DFT results

Within DFT (PBEsol), SnSiC2 (space group P3m1) (-1.5% uniaxial strain along [1-100]) is found to have a unit cell dimension a of 3.287 Å, a unit-cell parameter c of 16.44 Å, a mass density of 5.481 g/cm³, an average nearest-neighbor distance ⟨dNN⟩ of 1.958 Å, a shortest bond length from Sn to its first coordination sphere of 2.088 Å and a maximum first-shell Sn–neighbour separation r_max of 2.197 Å.

Within DFT (PBEsol), orthorhombic Cu5Mg3 (space group C222, orthorhombic) (+1% axial strain in the [001] direction) is found to have a unit cell dimension a of 5.303 Å, a unit cell dimension b of 7.811 Å, a unit-cell parameter c of 5.378 Å, a mass density of 5.825 g/cm³, an average nearest-neighbor distance ⟨dNN⟩ of 2.622 Å and a shortest bond length from Mg to its first coordination sphere of 2.599 Å.

monoclinic CoRuSi (space group Pm, monoclinic) was studied in DFT (PBEsol), where its unit cell dimension a equals 5.192 Å, its unit cell dimension b equals 3.799 Å, its unit-cell parameter c equals 7.123 Å, its mass density equals 8.893 g/cm³, its average nearest-neighbor distance ⟨dNN⟩ equals 2.339 Å and its interaxial angle β in the conventional cell equals 90.99 degrees.

A 2D sheet of GeSc2Se4 was studied in r2SCAN+rVV10, where its unit cell dimension a equals 3.809 Å, its average nearest-neighbor distance ⟨dNN⟩ equals 2.626 Å, its vertical height h between the lowest and highest atoms equals 10.56 Å, its shortest bond length from Ge to its first coordination sphere equals 2.585 Å and its maximum first-shell Ge–neighbour separation r_max equals 2.585 Å.

hexagonal Zn3Cs2N2Se (space group P6/mmm, hexagonal) (1.5 GPa) was studied in DFT (PBE), where its unit cell dimension a equals 6.276 Å, its unit-cell parameter c equals 6.736 Å, its mass density equals 4.112 g/cm³, its average nearest-neighbor distance ⟨dNN⟩ equals 2.427 Å, its shortest bond length from N to its first coordination sphere equals 1.812 Å and its maximum first-shell N–neighbour separation r_max equals 1.812 Å.

Within DFT (PBE), rhombohedral Ru13Cr4Tm2 (space group R3m, rhombohedral) is found to have a unit cell dimension a of 8.806 Å and a unit-cell parameter c of 12.80 Å.

Within r2SCAN meta-GGA, tetragonal Ga3B2N5 (space group I-4m2, tetragonal) is found to have a unit cell dimension a of 2.891 Å, a unit-cell parameter c of 21.53 Å, a mass density of 5.550 g/cm³, an average nearest-neighbor distance ⟨dNN⟩ of 1.761 Å, a shortest bond length from N to its first coordination sphere of 1.669 Å and a maximum first-shell N–neighbour separation r_max of 1.895 Å.

SrCr2O4 (space group Pmn21) was studied in PBE+U, where its unit cell dimension a equals 11.75 Å, its unit cell dimension b equals 5.223 Å and its unit-cell parameter c equals 5.996 Å.

orthorhombic MnY2BaO5 (space group Immm, orthorhombic) was studied in DFT (PBEsol), where its unit cell dimension a equals 3.757 Å, its unit cell dimension b equals 5.740 Å, its unit-cell parameter c equals 11.42 Å, its mass density equals 6.068 g/cm³ and its average nearest-neighbor distance ⟨dNN⟩ equals 2.206 Å.

monoclinic W2CrNaO8 (space group P2/c, monoclinic) was studied in PBE+U, where its unit cell dimension a equals 9.981 Å, its unit cell dimension b equals 5.800 Å, its unit-cell parameter c equals 5.083 Å and its interaxial angle β in the conventional cell equals 90.80 degrees.

Within DFT (PBEsol), monoclinic SnSi5Ge6 (space group C2, monoclinic) (biaxially strained by -1% in the (010) plane) is found to have a unit cell dimension a of 12.45 Å, a unit cell dimension b of 5.668 Å, a unit-cell parameter c of 7.891 Å, a mass density of 4.367 g/cm³, an average nearest-neighbor distance ⟨dNN⟩ of 2.403 Å and a shortest bond length from Si to its first coordination sphere of 2.382 Å.

Within DFT (PBE), rhombohedral Pb5Zr3Ti2O15 (PZT 60/40) (space group R3m, rhombohedral) (biaxially strained by +2.4% in the (0001) plane) is found to have a unit cell dimension a of 5.952 Å, a unit-cell parameter c of 35.79 Å, a mass density of 7.467 g/cm³, an average nearest-neighbor distance ⟨dNN⟩ of 2.081 Å, a shortest bond length from O to its first coordination sphere of 1.881 Å and a maximum first-shell O–neighbour separation r_max of 2.445 Å.

trigonal ReMoW2Se8 (space group P3m1, trigonal) (-1% axial strain in the [1-100] direction) was studied in PBE+D3(BJ), where its unit cell dimension a equals 3.250 Å, its unit-cell parameter c equals 25.43 Å, its mass density equals 9.101 g/cm³, its average nearest-neighbor distance ⟨dNN⟩ equals 2.523 Å, its shortest bond length from Se to its first coordination sphere equals 2.517 Å and its maximum first-shell Se–neighbour separation r_max equals 2.534 Å.

CsNiSO4 (space group Pnma) was studied in PBE+U, where its unit cell dimension a equals 9.002 Å, its unit cell dimension b equals 5.246 Å and its unit-cell parameter c equals 11.36 Å.

orthorhombic GeO (germanium monoxide) (space group Cmc2_1, orthorhombic) (1 GPa) was studied in rev-vdW-DF2, where its unit cell dimension a equals 4.472 Å, its unit cell dimension b equals 4.731 Å, its unit-cell parameter c equals 10.98 Å, its mass density equals 5.066 g/cm³, its average nearest-neighbor distance ⟨dNN⟩ equals 1.956 Å and its shortest bond length from O to its first coordination sphere equals 1.956 Å.

monoclinic Nb2TaN3 (space group Cm, monoclinic) (-0.75% axial strain in the [010] direction) was studied in DFT (PBEsol), where its unit cell dimension a equals 7.664 Å, its unit cell dimension b equals 2.908 Å, its unit-cell parameter c equals 5.841 Å, its mass density equals 10.67 g/cm³, its average nearest-neighbor distance ⟨dNN⟩ equals 2.208 Å and its shortest bond length from Ta to its first coordination sphere equals 2.204 Å.

Within DFT (PBE), PrFeGe4 (space group Pmma) is found to have a unit cell dimension a of 7.481 Å, a unit cell dimension b of 3.975 Å and a unit-cell parameter c of 7.580 Å.

Within r2SCAN meta-GGA, rhombohedral Al2Li3 (space group R-3m, rhombohedral) is found to have a unit cell dimension a of 4.438 Å, a mass density of 1.546 g/cm³ and an average nearest-neighbor distance ⟨dNN⟩ of 2.720 Å. Measurements on it find a = 4.482, c = 14.18 Å (powder X-ray diffraction).

Within DFT (PBE), orthorhombic YNbO4 (yttrium niobate) (space group Cmmm, orthorhombic) is found to have a unit cell dimension a of 6.946 Å, a unit cell dimension b of 7.175 Å, a unit-cell parameter c of 3.243 Å, a mass density of 5.051 g/cm³, an average nearest-neighbor distance ⟨dNN⟩ of 2.034 Å and a shortest bond length from Y to its first coordination sphere of 2.224 Å. In the lab, YNbO4 (β-fergusonite, C2/c) shows a density of 5.57 g/cm³ (calculated from cell).

monoclinic Al6CuRu2 (space group C2/m, monoclinic) was studied in r2SCAN meta-GGA, where its unit cell dimension a equals 8.951 Å, its unit cell dimension b equals 3.131 Å, its unit-cell parameter c equals 9.450 Å, its mass density equals 5.723 g/cm³, its average nearest-neighbor distance ⟨dNN⟩ equals 2.574 Å and its interaxial angle β in the conventional cell equals 110.5 degrees.

Cu2AuIn (space group F-43m) was studied in DFT (PBEsol), where its unit cell dimension a equals 6.255 Å, its mass density equals 11.91 g/cm³, its average nearest-neighbor distance ⟨dNN⟩ equals 2.709 Å, its shortest bond length from In to its first coordination sphere equals 2.709 Å and its maximum first-shell In–neighbour separation r_max equals 2.709 Å.

Within DFT (PBE), Cu2Co2AsSb (space group P4mm) (+0.75% uniaxial strain along [110]) is found to have a unit cell dimension a of 3.877 Å, a unit-cell parameter c of 5.837 Å, a mass density of 8.361 g/cm³, an average nearest-neighbor distance ⟨dNN⟩ of 2.478 Å, a shortest bond length from Cu to its first coordination sphere of 2.530 Å and a maximum first-shell Cu–neighbour separation r_max of 2.760 Å.

Ga2Al2AsSb3 (space group Pm) was studied in r2SCAN meta-GGA, where its unit cell dimension a equals 7.396 Å, its unit cell dimension b equals 4.266 Å, its unit-cell parameter c equals 7.399 Å, its mass density equals 4.780 g/cm³, its average nearest-neighbor distance ⟨dNN⟩ equals 2.565 Å and its interaxial angle β in the conventional cell equals 109.5 degrees.

Within DFT (PBE), tetragonal Ru3Pt2 (space group I4/mmm, tetragonal) is found to have a unit cell dimension a of 2.719 Å, a unit-cell parameter c of 19.61 Å, a mass density of 15.88 g/cm³, an average nearest-neighbor distance ⟨dNN⟩ of 2.697 Å, a shortest bond length from Pt to its first coordination sphere of 2.719 Å and a maximum first-shell Pt–neighbour separation r_max of 2.883 Å.

HfVSe4 (space group P2/m) (at 4 GPa) was studied in PBE+D3(BJ), where its unit cell dimension a equals 5.721 Å, its unit cell dimension b equals 3.458 Å, its unit-cell parameter c equals 6.016 Å, its mass density equals 7.607 g/cm³, its average nearest-neighbor distance ⟨dNN⟩ equals 2.522 Å and its V-site bond length averaged over the 6 nearest neighbours equals 2.504 Å.

Within DFT (PBEsol), hexagonal Sr2Na2CS (space group P-6, hexagonal) is found to have a unit cell dimension a of 7.211 Å, a unit-cell parameter c of 8.595 Å, a mass density of 3.415 g/cm³, an average nearest-neighbor distance ⟨dNN⟩ of 2.780 Å, a shortest bond length from S to its first coordination sphere of 2.802 Å and a maximum first-shell S–neighbour separation r_max of 3.116 Å.

Within DFT (PBEsol), tetragonal CuNiPtMo9 (space group P4mm, tetragonal) (biaxially strained by +1.6% in the (001) plane) is found to have a unit cell dimension a of 3.937 Å, a unit-cell parameter c of 11.31 Å, a mass density of 11.19 g/cm³, an average nearest-neighbor distance ⟨dNN⟩ of 2.707 Å, a shortest bond length from Cu to its first coordination sphere of 2.706 Å and a maximum first-shell Cu–neighbour separation r_max of 2.784 Å.

wolframite-type scandium tantalate (biaxially strained by -4.5% in the (001) plane) was studied in DFT (PBEsol), where its unit cell dimension a equals 4.582 Å, its unit cell dimension b equals 5.415 Å, its unit-cell parameter c equals 5.287 Å, its mass density equals 7.347 g/cm³, its average nearest-neighbor distance ⟨dNN⟩ equals 1.935 Å and its shortest bond length from Sc to its first coordination sphere equals 2.036 Å.

Within rev-vdW-DF2, In2SbF (space group P-6m2) (at 4 GPa) is found to have a unit cell dimension a of 3.204 Å, a unit-cell parameter c of 19.74 Å, a mass density of 7.009 g/cm³, an average nearest-neighbor distance ⟨dNN⟩ of 2.757 Å, a shortest bond length from In to its first coordination sphere of 2.418 Å and a maximum first-shell In–neighbour separation r_max of 3.236 Å.

monoclinic NiPd2PtGe4 (space group Pm, monoclinic) was studied in DFT (PBE), where its unit cell dimension a equals 5.720 Å, its unit cell dimension b equals 3.633 Å, its unit-cell parameter c equals 6.161 Å, its mass density equals 9.821 g/cm³, its average nearest-neighbor distance ⟨dNN⟩ equals 2.472 Å and its interaxial angle β in the conventional cell equals 90.18 degrees.

Within r2SCAN+D3(BJ), tetragonal GaN5O14 (space group I-4, tetragonal) is found to have a unit cell dimension a of 9.187 Å, a unit-cell parameter c of 5.750 Å, a mass density of 2.489 g/cm³, an average nearest-neighbor distance ⟨dNN⟩ of 1.266 Å, a shortest bond length from O to its first coordination sphere of 1.132 Å and a maximum first-shell O–neighbour separation r_max of 1.343 Å. When GaN5O14 (I-4) is measured, a = 9.277, c = 6.115 Å (single crystal, 298 K, single-crystal X-ray diffraction).

Within DFT (PBE), Ga4SbAs3 (space group P-43m) is found to have a unit cell dimension a of 5.885 Å, a mass density of 5.096 g/cm³ and an average nearest-neighbor distance ⟨dNN⟩ of 2.536 Å.